Crystal	Space group	System	observed	Method	Remark	Result
cesium indium bismuth bromide Cs₂InBiBr₆	Fm3̄m, no. 225	+2% biaxial strain in (001), no Poisson relaxation	-	DFT (PBEsol)	-	calculated direct gap Eg,dir 0.570 eV
L10 TiRh	-	-	volume 14.95 Å³/atom (diffraction)	PET-OMat-S (machine-learned potential)	-	V/N 15 Å3/atom
H₃Te₂	P1, no. 1	-	-	TASK	-	conduction-band effective mass 0.55 mₑ
AgIn6Sb	P4/mmm	-	-	r²SCAN+SOC	-	V/N 25 Å3/atom
La₄GePTe₂	Imma, no. 74	62% unlike-species pairs, Imma ordering	-	DFT (r2SCAN)	-	density of states within about 0.4 eV of the Fermi energy 0.358 states/eV per atom; energy relative to the P2/m ordering 38.98 meV/atom
Pd-Ni-Au compound Pd₉Ni₂Au	P4/mmm, no. 123	under an applied pressure of 12 GPa	-	DFT-LDA	-	density of states within about 0.4 eV of the Fermi energy 1.478 states/eV per atom; degree of spin polarisation around EF -26.39 %; highest spin magnetic moment among all atomic sites 0.756 μB
Nb4Co3Ni3Cu2	Pm	-	-	PET-OMat-S (machine-learned potential)	-	compression modulus 187 GPa
Y-Co-Ni-Ga compound YCo₂NiGa₄	R3̄m, no. 166	-	-	MACE-MPA-0 (machine-learned potential)	without LO-TO splitting	highest Γ-point phonon frequency 221 1/cm
BaBiN3	Pm-3m	on the lattice of BaBiO3	-	PBEsol+SOC	-	density of states within about 0.2 eV of the Fermi energy 1.102 states/eV per atom
cobalt telluride Co₅Te₈	C2/m, no. 12	-	-	PET-OMat-S (machine-learned potential)	-	isotropic shear modulus μ (Hill approximation) 31.35 GPa; E_Hill 79.75 GPa; Voigt-Reuss-Hill Poisson ratio ν_VRH 0.272; longitudinal wave speed cL in a polycrystal 3.551 km/s; polycrystalline shear wave velocity 1.987 km/s; θD from the mean sound velocity 238.1 K
vanadium boride V₃B₄	Immm, no. 71	-	-	optB88-vdW	-	density of states within about 0.2 eV of the Fermi energy 0.422 states/eV per atom
Pb₂ZnGe₂O₇	P4̄2₁m, no. 113	-	-	DFT (r2SCAN)	-	median of the optical transition energies 7.652 eV
molybdenum ruthenium silicide MoRuSi	P6̄m2, no. 187	-	-	DFT (r2SCAN)	-	calculated bandgap energy 0.0 eV
2H-YCuO2	P63/mmc	-1.2% biaxial strain in the (10-10) plane	-	hybrid DFT (HSE06)	-	conduction-band effective mass 0.72 mₑ
Y₂SO₆	I4̄2m, no. 121	-	-	DFT-LDA	doubtful: it includes the strain energy of another functional's geometry	E_form -3.1 eV/atom
4H-ZnS	-	[0001] axis strained uniaxially by +2%	unstrained ZnS (4H, P63mc): band gap 3.85 eV	HSE06@PBE	-	calculated bandgap energy 3.3 eV
Au3Al	I4/mmm	-	-	vdW-DF	-	V/N 18 Å3/atom
Sc₄AsTeSe₃	P1, no. 1	ordered variant in Cm	-	DFT (PBEsol)	-	density of states within about 0.4 eV of the Fermi energy 0.318 states/eV per atom
Lu₂CCl₂	P3̄m1, no. 164	same cell size and shape as Sc₂CCl₂	-	HSE06+D3(BJ)	-	calculated bandgap energy 1.1 eV
Cu-Co-Sn compound CuCo₂Sn₂	Pmma, no. 51	-	-	DFT (r2SCAN)	doubtful: it includes the strain energy of another functional's geometry	E_form 0.0 eV/atom
C6H10N2O4	Ibam	at 4 GPa	-	r²SCAN+D3(BJ)	-	conduction-band effective mass 2.92 mₑ
C4H10F4SiS2	P21/c	-	-	rVV10	-	E_form -0.9 eV/atom
cesium manganese chloride CsMnCl₃	Pm3̄m, no. 221	-	-	PBEsol+DMFT	-	largest screened d-shell local moment in the paramagnetic phase 4.845 μB; instantaneous d-shell moment (maximum over sites) 4.860 μB
SbInF6	R-3	-0.75% biaxial strain in the (0001) plane	-	hybrid DFT (HSE06)	doubtful: it relaxed to a cell whose proportions differ from the given one's by over 8%	calculated bandgap energy 4.2 eV